Calculated properties

[r2SCAN+D4] cubic FOY (F-43m): density = 5.31 g cm⁻³, energy relative to the most stable decomposition products = 47 meV atom⁻¹ [measured: FOY (phase not stated): density = 5.18 g/cm³]
[GGA-PBEsol] Mg2Cd2Se3Te on In2PAs at −0.6% strain, cation first, with As–Cd pairs: barrier strain magnitude = 2.88 %
[GGA-PBE] Ce2Os (I4/mmm), (001) surface: γ_surf = 0.8 J m-2
[VASP (PBEsol with hybrid band edges)] silicon containing 10^17.1 boron atoms per cm³ and grown at 475 °C: decimal logarithm of the hole number density per cubic centimetre = 17.08, acceptor level above the valence band maximum = 0.0274 eV, μ − μ_sat = -0.168 eV
[VASP (PBEsol with hybrid band edges)] Ge, doped with 10^20.21 cm⁻³ Tl, grown at 450 °C (remark: in holes, at the solubility limit): log10 of the maximum achievable doping in cm⁻³ = 13.90
[r2SCAN+D4] leiteite (As2O4Zn): average volume per atom = 14 Å³/atom [measured: volume = 14.33 Å³/atom (diffraction)]
[r²SCAN] ZrPtGe (Pnma), interstitial O: E_bind (single O interstitial) = 2.19 eV, ΔV_rel(O_i) = 8.6 Å3, change in total magnetic moment of the cell on adding one O atom = 0.00 Bohr magnetons
[HSE06 with spin-orbit coupling] LiPbBr3 (Cmcm): calculated band-gap energy = 3.5 eV
[r²SCAN] CsAgBeS2 (Cmme): net magnetization = 0.0 μB per atom
[GGA-PBEsol] SrIrO3 on AO-terminated BaZrO3 under +0% strain: work per unit area to separate the interface into two free surfaces = 3.55 J m-2
[r2SCAN+rVV10] ScPd2Hg (Fm-3m), (111) surface: vacuum work function = 4.4 eV
[r²SCAN] O2Pd(100) surface (Pnnm): γ_surf = 1.7 J m-2
[r2SCAN+rVV10] Ba2Ga2IrPt (P2_1/m): E_f = -0.6 eV/atom
[HSE] (111) face of diamond strained by −2% with two-thirds of its sites occupied by hydrogen and one-third by bromine: ionization energy I = 5.55 eV
[r²SCAN] Ag4Hg3O14Y6 (P6_3/m): net magnetization = 0.0 μB per atom
[r2SCAN with independent particles and HSE06's gap] behierite (BO4Ta), gap: HSE06, wavelength: 589, thickness: 500: independent-particle electronic dielectric constant = 4.39
[r2SCAN+rVV10] AuCuO3 (Cc): E_f = -0.4 eV/atom
[HSE (33% exact exchange) defect energies in mass action] SnS, doped with 10^19.46 cm⁻³ Na and 10^19.4 cm⁻³ Pb, grown at 200 °C with anion share 1: decimal logarithm of the hole number density per cubic centimetre = 19.46, log10 of the compensating charge concentration in cm⁻³ = 14.52, base-10 logarithm of the equilibrium solubility in cm⁻³ = 18.40, μ − μ_sat = 0.213 eV
[the study of a defect (r2SCAN, against HSE06's band edges, with one trapped carrier's self-interaction removed)] F4K2Zn (I4/mmm), Ca at the K position: formation energy of the defect with the Fermi level at mid-gap, under growth conditions that favour it = 0.03 eV
[DD-r2SCANH] O3-NaO2Sc: energy by which the lowest direct gap exceeds the band gap with the DD-r2SCANH functional = 0.73 eV
[our DFT code (r2SCAN)] WSe2 grown at 1100 °C (anion share 0.52) with Nb at a doping level of 10^20.55 cm⁻³: decimal logarithm of the hole number density per cubic centimetre = 20.55, base-10 logarithm of the equilibrium solubility in cm⁻³ = 21.08, μ − μ_sat = -0.359 eV
[HSE06, with the vacuum from r2SCAN+rVV10] Ge2SSe(100) surface (P2_1/m): HSE06 ionization potential = 5.05 eV, depth of the HSE06 conduction band edge below the vacuum level at the most stable surface = 3.55 eV [measured: Ge2SSe (alloy, Pnma): ionisation energy = 5.6 eV (XPS)]
[r²SCAN] AgLi3Te2 (Pn-3m): density = 4.49 g cm⁻³, energy relative to the most stable decomposition products = 9 meV atom⁻¹, E_coh per atom = 2.94 eV/atom
[r²SCAN] B4CCsN3 (P6_3/mmc): density = 2.81 g cm⁻³, E_coh per atom = 6.29 eV/atom
[r2SCAN+rVV10] BiGeScTe4 (P2_1/m): density = 6.13 g cm⁻³, energy relative to the most stable decomposition products = 48 meV atom⁻¹, E_coh per atom = 3.54 eV/atom
[r²SCAN] Pd3Th (P6_3/mmc): energy relative to the most stable decomposition products = 9 meV atom⁻¹, DOS at the Fermi level = 0.30 per eV per atom
[r²SCAN] PdTl (Pm-3m): E_f = -0.1 eV/atom
[HSE (25% exact exchange, 33% in cubic BN) defect energies in mass action] BAs, doped with 10^19 cm⁻³ Be, grown at 900 °C with anion share 0: decimal logarithm of the hole number density per cubic centimetre = 19.00, μ − μ_sat = -0.0368 eV
[HSE06 defect energies in mass action] 4H-SiC:Al ([Al] = 10^17 cm⁻³, growth temperature 1400 °C, anion share 0.7) (remark: an upper limit): log10 of the compensating charge concentration in cm⁻³ = 12
[r²SCAN] hexagonal B2Os: density = 12.98 g cm⁻³, energy relative to the most stable decomposition products = 13 meV atom⁻¹, E_coh per atom = 7.05 eV/atom, DOS at the Fermi level = 0.31 per eV per atom [measured: B2Os (orthorhombic, Pmmn): density = 12.83 g/cm³ (theoretical density from lattice)]
[r2SCAN+rVV10] PaSe4Tl3 (I-43m): E_f = -0.7 eV/atom
[r²SCAN] CSnZr2 MAX phase: calculated band-gap energy = 0.0 eV